DFT results

Q: What does BLYP give for olivine lithium nickel phosphate (remark: the highest polar mode's)?
A: The transverse optical phonon frequency at the Γ point is 1052 cm^-1.

Q: What does PET-OMat (a learned potential that was trained on PBE), at its own relaxed structure and not DFT's give for L12 Au₃Pd (Pm-3m)?
A: The cell volume per atom is 17 Å3/atom.

Q: What does r²SCAN+D4 give for TlGaTe2 (I4/mcm)?
A: The computed minimum direct band gap is 0.82 eV.

Q: What does MS2 give for tetragonal Cd₁₂Ge₁₇B₈O₅₈ (P-4)?
A: The ΔH_f is -1.8 eV atom⁻¹.

Q: What does HSEsol give for orthorhombic LGSe?
A: The cell volume per atom is 23 Å3/atom.
In experiments on it, the volume is 22.98 Å³/atom (diffraction).

Q: What does LDA give for cubic V₄AlS₈ (F-43m)?
A: The ΔH_f is -1.1 eV atom⁻¹.

Task: estimate the B3LYP result for monoclinic zirconium dioxide.
Answer: C33 306 GPa, C44 78.3 GPa and C66 120 GPa

Task: estimate the RPBE result for GaBr3 (P21/c) (remark: it relaxed far from the starting structure).
Answer: cell volume per atom 56 Å3/atom
Experimentally, it has a volume of 32.76 Å³/atom (diffraction).

Q: What does r²SCAN+rVV10 give for rock-salt sodium bromide?
A: The ΔH_f is -1.8 eV atom⁻¹.
Experiment gives it a formation enthalpy of -361 kJ/mol (cubic, 298 K).

Task: estimate the HSE06 with spin-orbit coupling result for InSb2Se4Br (C2/m) (on the r2SCAN+rVV10 structure).
Answer: computed band gap E_g 1.5 eV
Experiment gives InSb2Se4Br (C2/m) a band gap of 1.35 eV (UV-vis diffuse reflectance).

Task: estimate the HSE06 result for elpasolite CABB.
Answer: cell volume per atom 37 Å3/atom

Task: estimate the MS2 result for IrAs3 (Im-3).
Answer: polycrystalline shear modulus G 97.1 GPa, polycrystalline Young's modulus E 239 GPa, effective isotropic Poisson ratio 0.229, C11 287 GPa, C12 77.2 GPa and C13 77.2 GPa

Task: estimate the HSE06+D3 result for rhombohedral bismuth (R-3m).
Answer: Debye temperature θ_D 161 K
In experiments on it, the Debye temperature is 119 K (low-temperature value).

Task: estimate the BEEF-vdW result for delta-yttrium dihydride.
Answer: ΔH_f -0.7 eV atom⁻¹
Experimentally, YH2 (Fm-3m) has a formation enthalpy of -221.8 kJ/mol (cubic, 298 K).

Q: What does r2SCAN give for rhombohedral VCl₃ (vanadium(III) chloride) (R-3)?
A: The ΔH_f is -1.6 eV atom⁻¹.
In experiments on VCl3 (R-3), the formation enthalpy is -137 kcal/mol (BiI3 type).

Task: estimate the PBE+D3 result for mullite-type Mn₂BiO₅.
Answer: bulk modulus B 146 GPa
As measured, it has a bulk modulus of 138 GPa (synchrotron powder XRD in diamond anvil cell).